Within MACE-MPA-0 (machine-learned potential), As1 Ga1 (P6<sub>3</sub>/mmc, No. 194) is found to have a compression modulus of 71 GPa. Experiment gives As1 Ga1 (F-43m) a bulk modulus of 75.5 GPa (300 K, adiabatic).

Within PBE, Ba2SrIrO6 (Fm-3m) is found to have a magnetic moment per atom of 0.30 μB/atom.

Ag1 Al1 Te2 (I-42d, No. 122) was studied in MACE-MPA-0 (machine-learned potential), where its volume per atom equals 31.7 Å³ per atom. When Ag1 Al1 Te2 (I-42d) is measured, the volume is 29.31 Å³/atom (diffraction).

Within rVV10, Cd1 S2 Zn1 (P-6m2, No. 187) (remark: doubtful: the gap is so narrow that the bands may be inverted) is found to have an effective mass of electrons of 0.14 m₀.

S2 Sn1 (I-42d, No. 122) (ε<sub>biax</sub> = -1.5% in the (100) plane) was studied in LDA, where its volume per atom equals 24.6 Å³ per atom.

Al1 N5 Sc2 Y2 (R3m, No. 160) was studied in MACE-MPA-0 (machine-learned potential), where its single-crystal elastic constant C44 equals 118.9 GPa, its Poisson's ratio from the Hill-averaged bulk and shear moduli equals 0.236, its polycrystalline longitudinal elastic wave velocity v<sub>l</sub> equals 8.307 km/s, its v<sub>t</sub> (polycrystal) equals 4.883 km/s and its Debye temperature from elastic constants equals 700.1 K.

Y2ScInN4 (C2/m) (+1% biaxial strain in the (100) plane) was studied in PBE, where its lowest optical-branch frequency at the BZ center (negative for an imaginary mode) equals 101.5 cm-1, its mean clamped-ion dielectric constant equals 9.480 and its n<sub>∞</sub> (orientational average) equals 3.079.

Ga2 Ge2 Te5 (P-3m1, No. 164) was studied in LDA (remark: doubtful: it includes the strain energy of another functional's geometry), where its heat of formation equals -0.11 eV/atom.

Mg1 Se2 Zn1 (P4/mmm, No. 123) was studied in PBE0 (remark: doubtful: it includes the strain energy of another functional's geometry), where its energy relative to the ordered R-3m structure equals -1.378 meV per atom.

Within r2SCAN, NiAl2 (Fm-3m) is found to have a lowest optical-branch frequency at the BZ center (negative for an imaginary mode) of 279.9 cm-1.

Within SevenNet-l3i5 (machine-learned potential), Bi1 Sb1 Te3 (C2, No. 5) (remark: doubtful: it relaxed to a cell whose proportions differ from the given one's by over 8%) is found to have a lowest optical-branch frequency at the BZ center (negative for an imaginary mode) of 26.54 cm-1.

Within PBE+D4, Al1 As4 B3 (Imm2, No. 44) is found to have a calculated E<sub>gap</sub> of 0.41 eV.

Within PET-OMAD-S (machine-learned potential), a two-dimensional (2D) nanosheet of Ga1 In3 S1 Se3 (biaxially strained in plane by +1.5%) is found to have a lowest optical-branch frequency at the BZ center (negative for an imaginary mode) of 39.26 cm-1.

Na1 Nb1 O2 (P6<sub>3</sub>/mmc, No. 194) was studied in SevenNet-0 (machine-learned potential), where its volume per atom equals 11.3 Å³ per atom. As measured, Na1 Nb1 O2 (P63/mmc) has a volume of 11.01 Å³/atom (diffraction).

Co9 Fe1 (P-6m2, No. 187) was studied in revPBE (remark: doubtful: it includes the strain energy of another functional's geometry), where its heat of formation equals 0.03 eV/atom.

O8 Si1 Zr3 (P-43m, No. 215) was studied in HSE06@PBE, where its calculated smallest direct gap equals 5.968 eV.

B6 P1 (R-3m, No. 166) (ε<sub>biax</sub> = -2% in the (10-10) plane) was studied in CHGNet 0.3.0 (machine-learned potential), where its volume per atom equals 8.6 Å³ per atom.

BaAlPO3F2 (P-62c) was studied in SevenNet-l3i5 (machine-learned potential) (remark: doubtful: it relaxed to a cell whose proportions differ from the given one's by over 8%), where its heat of formation equals -2.55 eV/atom.

Within r2SCAN, Al1 Ga1 In2 Sb4 (Pmm2, No. 25) is found to have a distance from aluminum to the furthest atom in its first coordination sphere of 2.700 Å.

Within r2SCAN, Ga4SbAs3 (P3m1) is found to have a volume per atom of 24.3 Å³ per atom.

Within PBE, a two-dimensional (2D) nanosheet of Cl2 Sn1 is found to have a CBM depth below vacuum of 4.39 eV.

As2 Ga2 In1 Sb1 (P3m1, No. 156) was studied in PET-OMat-S (machine-learned potential) (remark: without LO-TO splitting), where its maximum zone-center phonon frequency (no LO-TO splitting) equals 236 cm-1.

Within BLYP, Co1 Mn2 O6 Sn1 (R3, No. 146) is found to have a density of states within about 0.2 eV of the Fermi energy of 0.400 states/eV per atom, a spin polarization ratio near the Fermi energy of 99.95 % and a highest spin magnetic moment among all atomic sites of 4.074 μ_B.

SiPb (I-4m2) was studied in PBE+SOC (remark: doubtful: it includes the strain energy of another functional's geometry), where its heat of formation equals 0.60 eV/atom.

Within PBE+D3(BJ), LiAlSi2N4 (I-4) is found to have a calculated E<sub>gap</sub> of 3.23 eV.

Within WC, C1 O1 Sc1 Ta1 (P-6m2, No. 187) (remark: doubtful: it includes the strain energy of another functional's geometry) is found to have a heat of formation of -1.58 eV/atom.

C2 Si1 W1 (P3m1, No. 156) was studied in r2SCAN (remark: without LO-TO splitting), where its maximum zone-center phonon frequency (no LO-TO splitting) equals 778 cm-1.

Within RPBE, Sc2 Se2 Te1 (I-4m2, No. 119) (remark: doubtful: the gap is so narrow that the bands may be inverted) is found to have an effective mass of electrons of 0.25 m₀.

NaAgS (I4/mmm) was studied in r2SCAN, where its density ρ equals 3.280 g/cc, its ⟨d<sub>NN</sub>⟩ equals 2.481 Å, its lattice parameter along the a axis equals 10.99 Å, its unit cell dimension c equals 5.461 Å and its average nearest-neighbor distance at the 2-coordinate S site equals 2.344 Å.

Cu3AsS4 (Pmn21) (+1.5% biaxial strain in the (001) plane) was studied in PBE+D3(BJ), where its elastic strain energy equals 3.867 meV per atom and its direction-averaged in-plane stress σ<sub>ip</sub> (positive for tension) equals 2.261 GPa.

Within PBE, Nb1 O6 Pb1 Ti2 (P4/mmm, No. 123) (remark: doubtful) is found to have a magnetic moment per atom of 0.26 μB/atom.

B2 N1 P1 (P3m1, No. 156) was studied in PET-OMat-S (machine-learned potential), where its G<sub>H</sub> equals 179.1 GPa, its VRH Young's modulus equals 417.8 GPa, its single-crystal elastic constant C11 equals 422.3 GPa, its single-crystal elastic constant C12 equals 76.46 GPa, its single-crystal elastic constant C13 equals 75.45 GPa and its single-crystal elastic constant C33 equals 604.6 GPa.